crystal, space group, system, theory, remark, result, observed
niobium molybdenum selenide NbMo₂Se₆, -, "neutral niobium-on-molybdenum antisite defect (site 2 of 2) in a sheet, 27 atoms per supercell", PBEsol, -, workfunction 5.5 eV, -
monoclinic calcium chromium oxide CaCr₂O₆, C2/m, -, r2SCAN, doubtful, harmonic average of the effective mass of holes over crystal directions 1.480 m₀, -
FePd6In, P4/mmm, "Tl substituting for In, 1 in 4", PBEsol, -, "near-Fermi-level density of states (DOS, window half-width ≈ 0.4 eV) 0.795 states/eV per atom; electron spin polarization in an energy window around EF -15.10 %; total spin magnetic moment of the cell 17.03 μ_B; largest local magnetic moment (spin contribution) 3.300 μ_B", -
monoclinic BaMn₂Bi₂ intermetallic, P2₁/m, -, HSE06, not the ground state; doubtful: it relaxed to a cell whose proportions differ from the given one's by over 8%, "near-Fermi-level density of states (DOS, window half-width ≈ 0.4 eV) 0.156 states/eV per atom; electron spin polarization in an energy window around EF -7.45 %; largest local magnetic moment (spin contribution) 4.743 μ_B", "BaMn2Bi2 (ThCr2Si2-type, I4/mmm): ordered moment 3.83 μB (single crystal, for Mn, 4 K, single-crystal neutron diffraction)"